crystal	symmetry	system	method	remark	result	measured
Lu6N3S2O	C2/m	-	SevenNet-l3i5 (machine-learned potential)	-	lowest q = 0 optical phonon frequency ν_opt (minus sign if imaginary) 77.57 cm^-1	-
AlNb2	I4/mmm	at the lattice parameters of Nb2In	DFT-r2SCAN	-	lowest q = 0 optical phonon frequency ν_opt (minus sign if imaginary) 165.4 cm^-1	-
TiAg2BaF8	P2/m	P = 8 GPa	DFT-PBEsol	-	lowest q = 0 optical phonon frequency ν_opt (minus sign if imaginary) 37.94 cm^-1; mean high-frequency relative permittivity 3.369; polarization-averaged long-wavelength refractive index 1.835	-
inverse Heusler CoFe2Si	-	under biaxial strain of +0.75% in the (001) plane	HISS	doubtful: the run may have ended in a false, metastable or unconverged electronic or spin state	lowest q = 0 optical phonon frequency ν_opt (minus sign if imaginary) -541.6 cm^-1	-
Al4W2Nb5Ti	I4mm	shear strain of +3.6% between the [110] and [001] directions	DFT-PBEsol	-	lowest q = 0 optical phonon frequency ν_opt (minus sign if imaginary) 42.46 cm^-1	-
MoO3-II	P2_1/m	under uniaxial strain of -1.5% in the [001] direction	rVV10	-	lowest q = 0 optical phonon frequency ν_opt (minus sign if imaginary) 94.96 cm^-1	-
MgScY	I4mm	-	DFT-PBEsol	-	lowest q = 0 optical phonon frequency ν_opt (minus sign if imaginary) 144.1 cm^-1	-
MgAl2O4 spinel	Fd-3m	+0.8% uniaxial strain along [110]	DFT-PBEsol	-	lowest q = 0 optical phonon frequency ν_opt (minus sign if imaginary) 252.0 cm^-1; average lattice thermal conductivity at room temperature 33.29 W/(m·K); average lattice thermal conductivity of the isotopically pure crystal at room temperature 33.67 W/(m·K)	unstrained MgAl2O4 (spinel, Fd-3m): thermal conductivity 14.6 W/(m K) (300 K)
27R-SiC	-	under uniaxial strain of +3% in the [1-100] direction	MACE-MPA-0 (machine-learned potential)	-	lowest q = 0 optical phonon frequency ν_opt (minus sign if imaginary) 92.29 cm^-1	-
Si4C3Ge	Pmm2	under biaxial strain of -1% in the (001) plane	DFT-PBEsol	-	lowest q = 0 optical phonon frequency ν_opt (minus sign if imaginary) 135.6 cm^-1	-
Zn2AuRu	P4/mmm	-	MACE-MPA-0 (machine-learned potential)	-	lowest q = 0 optical phonon frequency ν_opt (minus sign if imaginary) 94.27 cm^-1	-
InGa3P2As2	R3m	+2.25% shear strain between [0001] and [1-100]	MACE-MPA-0 (machine-learned potential)	-	lowest q = 0 optical phonon frequency ν_opt (minus sign if imaginary) 43.56 cm^-1	-
BeKSb	P-6m2	-	PET-MAD-S 1.6+D3(BJ) (machine-learned potential)	-	lowest q = 0 optical phonon frequency ν_opt (minus sign if imaginary) 101.9 cm^-1; average lattice thermal conductivity at room temperature 8.738 W/(m·K); in-plane (⊥ c) lattice thermal conductivity at room temperature 11.84 W/(m·K); c-axis lattice thermal conductivity at room temperature 2.534 W/(m·K); average lattice thermal conductivity of the isotopically pure crystal at room temperature 8.889 W/(m·K)	-
orthorhombic BaSi2	Pnma	+0.5% uniaxial strain along [001]	DFT-r2SCAN	-	lowest q = 0 optical phonon frequency ν_opt (minus sign if imaginary) 54.26 cm^-1	-
BaCaAs2	P-6m2	-1% uniaxial strain along [1-100]	DFT (LDA)	-	lowest q = 0 optical phonon frequency ν_opt (minus sign if imaginary) 97.08 cm^-1	-
In3SbSe2	Immm	P = 0.5 GPa	DFT-r2SCAN	-	lowest q = 0 optical phonon frequency ν_opt (minus sign if imaginary) 37.41 cm^-1	-
TiSe2	Pbcn	-	DFT-PBEsol	-	lowest q = 0 optical phonon frequency ν_opt (minus sign if imaginary) 62.82 cm^-1	-
Li2O	Pnma	+0.5% uniaxial strain along [010]	r²SCAN+D4	-	lowest q = 0 optical phonon frequency ν_opt (minus sign if imaginary) 160.3 cm^-1; mean high-frequency relative permittivity 2.865; polarization-averaged long-wavelength refractive index 1.693	unstrained Li2O (Fm-3m): electronic permittivity 2.68 (infrared reflectivity), refractive index 1.64 (at 590 nm)
Cu3O	P-31m	-	SevenNet-l3i5 (machine-learned potential)	doubtful: it relaxed to a cell whose proportions differ from the given one's by over 8%	lowest q = 0 optical phonon frequency ν_opt (minus sign if imaginary) 99.75 cm^-1	-
SnScMg2	P4/mmm	under biaxial strain of -1.2% in the (001) plane	SG4	-	lowest q = 0 optical phonon frequency ν_opt (minus sign if imaginary) 144.4 cm^-1	-
C	Fd-3m	-1.5% uniaxial strain along [110]	DFT-r2SCAN	-	lowest q = 0 optical phonon frequency ν_opt (minus sign if imaginary) 1322 cm^-1; average lattice thermal conductivity at room temperature 2477 W/(m·K); average lattice thermal conductivity of the isotopically pure crystal at room temperature 3530 W/(m·K)	unstrained C (diamond, Fd-3m): thermal conductivity 2000 W/(m K)
GaInPAs	R3m	under biaxial strain of -1.5% in the (0001) plane	DFT-HSE06	-	lowest q = 0 optical phonon frequency ν_opt (minus sign if imaginary) 44.58 cm^-1	-
Ga3B4P7	I-4m2	at 1.5 GPa	DFT-HSE06	-	lowest q = 0 optical phonon frequency ν_opt (minus sign if imaginary) 86.12 cm^-1	-
Al3Os2Ca	P4/mmm	-	DFT-r2SCAN	-	lowest q = 0 optical phonon frequency ν_opt (minus sign if imaginary) 81.84 cm^-1	-